formula, symmetry, case, theory, remark, average volume per atom [Å3/atom], experiment
Ge4SSeTe2, "P4/mmm, #123", -, PBEsol, -, 23.2, -
Pb2Cd3SnS6, P3m1, -, HSE06, -, 23.0, -
titanium trisulfide, "Cmcm, #63", -, LDA, -, 17.4, "TiS3 (P21/m): volume 18.12 Å³/atom (293 K, diffraction)"
cadmium tin telluride CdSn5Te6, "C2/m, #12", +2% (001) biaxial strain, BEEF-vdW, -, 34.0, -
Mo4AlGeC2, "P-6m2, #187", +2.4% (10-10) biaxial strain, HSEsol, -, 13.2, -
Sr3Fe2O4I2, "I4/mmm, #139", -, PBEsol, -, 19.0, -
Ti5Se4, I4/m, -, GAM, -, 18.1, -
Ta-W compound Ta2W3, "R-3m, #166", -1.5% [0001] uniaxial strain, MACE-MPA-0 (machine-learned potential), -, 16.8, -
C2N2O6S2, "C2/c, #15", -, MACE-MPA-0+D3(BJ) (machine-learned potential), doubtful: it relaxed to a cell whose proportions differ from the given one's by over 8%, 14.5, -
PbSnS2, Amm2, +0.5% biaxial strain in the (001) plane, LDA, -, 23.5, -
InAl3As2P2, "P3m1, #156", -0.5% [11-20] uniaxial strain, PET-OMAD-S (machine-learned potential), -, 22.8, -
Ru-Fe-Al compound Ru2FeAl, "Fm-3m, #225", -0.8% (110) biaxial strain, PBEsol, not the ground state, 12.7, -
Zr-Fe-Rh-In compound ZrFeRhIn, "F-43m, #216", -, r²SCAN, -, 16.0, -
Ni-Cu compound Ni7Cu2, "P-31m, #162", external pressure of 4 GPa, MEAM (force field), -, 10.9, -
Rb2PdPtO4, Amm2, -, LDA, -, 19.6, -
C2H5Cl, P21/c, at 3 GPa, LDA, -, 7.6, "C2H5Cl (P21/c) at ambient pressure: volume 11.05 Å³/atom (120 K, diffraction)"
Tl2BiSbO8, "Immm, #71", -, MACE-MPA-0 (machine-learned potential), -, 14.5, -
Pd7Ni2Sn2Sb, P-3m1, at 12 GPa, r²SCAN, -, 14.6, -
hafnium tantalum nitride Hf3Ta4N7, "C2/m, #12", -, HSE06, -, 11.1, -
Sc2Cu6Ge, C2/m, at 9 GPa, r²SCAN, -, 13.5, -
barium aluminum tin oxide BaAl2SnO6, "R-3, #148", -, MACE-MPA-0+D3(BJ) (machine-learned potential), -, 14.5, -
Ru-Al compound RuAl2, "I4/mmm, #139", -1.5% (100) biaxial strain, PBEsol, -, 13.4, -
hafnium tin selenide HfSn2Se6, "R-3, #148", -2% (0001) biaxial strain, rev-vdW-DF2, -, 25.7, -
Zr2MnIr2CuAl2, "P-4m2, #115", -, PBEsol, -, 15.0, -